First-principles data

## wurtzite SiC, +1% biaxial strain in the (11-20) plane
MACE-MPA-0 (machine-learned potential) results
remark: without LO-TO splitting
highest zone-center phonon frequency: 813 cm⁻¹
experiment: unstrained SiC (3C (zinc blende), F-43m): highest zone-centre phonon 797.5 cm⁻¹ (292 K, FTIR reflectance)

## CaCl2-type CaBr2, +2.4% biaxial strain in the (100) plane, other dimensions held
GGA-PBEsol results
remark: without LO-TO splitting
highest zone-center phonon frequency: 197 cm⁻¹

## SbBP2 [P3m1, trigonal]
r²SCAN results
remark: without LO-TO splitting
highest zone-center phonon frequency: 789 cm⁻¹

## TiAu2 intermetallic [I4/mmm, tetragonal], +1.6% biaxial strain in the (001) plane
GGA-PBE results
remark: without LO-TO splitting
highest zone-center phonon frequency: 192 cm⁻¹

## BaSi2 (barium silicide) [P6/mmm, hexagonal], at 1.5 GPa
SevenNet-0 (machine-learned potential) results
remark: without LO-TO splitting
highest zone-center phonon frequency: 261 cm⁻¹
experiment: BaSi2 (orthorhombic, Pnma): highest zone-centre phonon 486 cm⁻¹ (film, Raman microscopy)

## ordered Hf0.25Ti0.25Zr0.5S2 [I-42m, tetragonal]
GGA-PBE results
remark: without LO-TO splitting
highest zone-center phonon frequency: 387 cm⁻¹

## InAlCdO4 (indium aluminum cadmium oxide) [R3m, rhombohedral]
SevenNet-0 (machine-learned potential) results
remark: without LO-TO splitting
highest zone-center phonon frequency: 615 cm⁻¹

## La2TiBiO6 [R3]
SevenNet-0 (machine-learned potential) results
remark: without LO-TO splitting
highest zone-center phonon frequency: 580 cm⁻¹

## Mg3Sb2 [P-3m1], -2% biaxial strain in the (10-10) plane
PW91 results
remark: without LO-TO splitting
highest zone-center phonon frequency: 261 cm⁻¹

## half-Heusler SnInLi
PET-OMAD-S (machine-learned potential) results
remark: without LO-TO splitting
highest zone-center phonon frequency: 220 cm⁻¹

## 1T-SnSe2
SevenNet-0+D3(BJ) (machine-learned potential) results
remark: without LO-TO splitting
highest zone-center phonon frequency: 196 cm⁻¹

## ordered Sn0.625Si0.375 [P3m1, trigonal]
PET-OMAD-S (machine-learned potential) results
remark: without LO-TO splitting
highest zone-center phonon frequency: 357 cm⁻¹